First-principles data

Within HSE06+BSE, RbCdBiBr6 (space group P312) is found to have an Eb (lowest direct exciton) of 1.037 eV, an energy of the first bright exciton of 3.494 eV and a refractive index at 589 nm including excitonic effects of 2.186. SrRu2SiP (space group I4mm) was studied in MS-PBEl, where its electronic DOS in a window of about ±0.4 eV centered on the Fermi energy equals 0.430 states/eV per atom. Within HSE06, Ir-site Al in Cs2IrF2Br4 (space group C2/m) (1 in 4) is found to have a calculated widest band gap in the vicinity of the Fermi level of 1.162 eV, a calculated HOMO-LUMO gap of 0.084 eV, a M_tot per cell of 4 μ_B and a largest atomic spin magnetic moment of 0.977 μ_B. In-site Cd (site 1 of 2) in ThIn2PbTe4 (space group P2/m) (1 in 8) was studied in MACE-MPA-0 (machine-learned potential), where its energy of substitution equals 0.55 eV. A (11-20) slab of GaBN2 (space group P3m1) (7.2 Å film) was studied in GW (G0W0 from r²SCAN), where its calculated band gap equals 4.04 eV. Sr2BiSbO6 (space group R3) was studied in HSE06, where its effective mass of electrons equals 0.86 mₑ. Within PET-OMat-S (machine-learned potential), Si substituting for Zn in chalcopyrite ZnGeP2 (space group I-42d) (1 in 8) is found to have an energy of substitution of 1.44 eV. Within LDA, As substituting for Se in LiCu2TaSe4 (space group P-42m) (1 in 16) is found to have a M_tot per cell of 0.931 μ_B and a largest atomic spin magnetic moment of 0.300 μ_B. Sn3Se4 (space group R-3m) was studied in HSE06, where its electronic DOS in a window of about ±0.4 eV centered on the Fermi energy equals 0.373 states/eV per atom. In the lab, CuBiS2 (Pnma) shows a volume of 21.81 Å³/atom (diffraction). Within r²SCAN+D4, CuBiS2 (space group Fdd2) is found to have a V/N of 21.8 Å^3/atom. Within PBEsol, a (100) slab of Cu8In (space group I4/mmm) (15.5 Å film) is found to have an E_surf of 1.70 J/m^2. Within r²SCAN+SOC, a (100) slab of Mg3Rh2Zn4 (space group C2/m) (16.6 Å film) is found to have a work function Φ of 3.82 eV. Within r²SCAN, Ca4Cd3Ag (space group Im-3m) is found to have a density of 4.629 g/cm³, a mean nearest-neighbour distance of 3.279 Å, a lattice parameter a of 7.573 Å, an average distance between Ag and its 8 nearest neighbours of 3.279 Å and an average distance between Cd and its 8 nearest neighbours of 3.279 Å. Mo4Co3 (space group P6/mmm) was studied in HSE06, where its calculated band gap equals 0.00 eV. Ir-site Mn in Sr4IrO6 (space group R-3c) (1 in 4) was studied in r²SCAN, where its lattice parameter a equals 9.720 Å, its lattice constant c equals 11.85 Å, its average bond length at the dopant site (6 nearest neighbors) equals 1.958 Å and its atomic volume change ΔΩ/Ω0 equals -0.619 %. Nb-site Se in m-lanthanum niobate (1 in 4) was studied in PET-OMat-S (machine-learned potential) (remark: doubtful), where its energy of substitution equals 7.70 eV.